Computed values

Ca3Zn6As3BiP2 (No. 157), ε_[11-20] = +1.6%, uniaxial by PBE => lattice constant a 7.305 Å, lattice constant c 7.061 Å, density 5.082 g/cm³, mean distance to the nearest neighbour 2.606 Å, shortest distance from Zn to its first shell of neighbours 2.445 Å, longest distance from Zn to its first shell of neighbours 2.960 Å
layered perovskite Sr2MoO4 (No. 139), +1.5% biaxial strain parallel to (001) by PBEsol => lattice constant a 3.937 Å, lattice constant c 12.71 Å, density 5.653 g/cm³, mean distance to the nearest neighbour 2.123 Å, shortest distance from Mo to its first shell of neighbours 1.968 Å, longest distance from Mo to its first shell of neighbours 2.078 Å; vs experiment: unstrained Sr2MoO4 (I4/mmm): a = 3.918, c = 12.854 Å (powder X-ray diffraction)
TlReS4 (I41/amd) by PBE => lattice constant a 6.684 Å, lattice constant c 16.94 Å, density 4.554 g/cm³, mean distance to the nearest neighbour 2.361 Å, shortest distance from S to its first shell of neighbours 2.155 Å, longest distance from S to its first shell of neighbours 2.155 Å
LiCO2 (No. 14) by PBEsol => lattice constant a 3.203 Å, lattice constant b 4.798 Å, lattice constant c 9.749 Å, density 2.269 g/cm³, mean distance to the nearest neighbour 1.448 Å, β of the conventional cell 95.29 °; vs experiment: a = 3.4 Å (diffraction, on the paper's own axes)
alpha-sodium aluminum dioxide by PBE => lattice constant a 2.900 Å, lattice constant c 16.08 Å, density 3.487 g/cm³, mean distance to the nearest neighbour 2.058 Å, shortest distance from O to its first shell of neighbours 1.956 Å, longest distance from O to its first shell of neighbours 1.956 Å; vs experiment: a = 2.868, c = 15.88 Å (α-NaFeO2 type), density = 3.61 g/cm³ (α-NaFeO2 type, high-pressure form, synthesised at 110 kbar and 900 C)
LiBaLaTeO6 (No. 216), at a pressure of 16 GPa by r2SCAN => lattice constant a 7.721 Å, density 7.312 g/cm³, mean distance to the nearest neighbour 2.067 Å, shortest distance from Ba to its first shell of neighbours 2.730 Å, longest distance from Ba to its first shell of neighbours 2.730 Å, change in volume -10.09 %
ordered Ge2.5Si0.5N4 (No. 166) by PBE => lattice constant a 5.819 Å, lattice constant c 14.23 Å, density 6.008 g/cm³, mean distance to the nearest neighbour 1.926 Å, shortest distance from N to its first shell of neighbours 1.890 Å, longest distance from N to its first shell of neighbours 2.009 Å
CaSrTi2O6 (No. 25), -1% biaxial strain parallel to (001) by PBE => lattice constant a 3.840 Å, lattice constant b 7.678 Å, lattice constant c 4.190 Å, density 4.294 g/cm³, mean distance to the nearest neighbour 1.997 Å, shortest distance from O to its first shell of neighbours 1.795 Å
B1 barium monoselenide, at a pressure of 1.5 GPa by r2SCAN => lattice constant a 6.593 Å, density 5.013 g/cm³, mean distance to the nearest neighbour 3.296 Å, shortest distance from Ba to its first shell of neighbours 3.296 Å, longest distance from Ba to its first shell of neighbours 3.296 Å, change in volume -3.527 %; vs experiment: BaSe (Fm-3m) at ambient pressure: a = 6.6 Å; BaSe (cubic, Fm-3m) at ambient pressure: density = 5.02 g/cm³ (298 K)
ordered Si0.5Ge0.25Sn0.25 (No. 8), ε_[100] = -3.6%, uniaxial by LDA => lattice constant a 20.38 Å, lattice constant b 4.019 Å, lattice constant c 7.108 Å, density 4.467 g/cm³, mean distance to the nearest neighbour 2.405 Å, shortest distance from Ge to its first shell of neighbours 2.414 Å
BaNbMn4O8 (No. 83) by PBE+U => lattice constant a 6.554 Å, lattice constant c 4.249 Å
HfZrN2 (P4/mmm) by PBE => lattice constant a 3.230 Å, lattice constant c 4.563 Å, density 10.38 g/cm³, mean distance to the nearest neighbour 2.282 Å, shortest distance from N to its first shell of neighbours 2.282 Å, longest distance from N to its first shell of neighbours 2.284 Å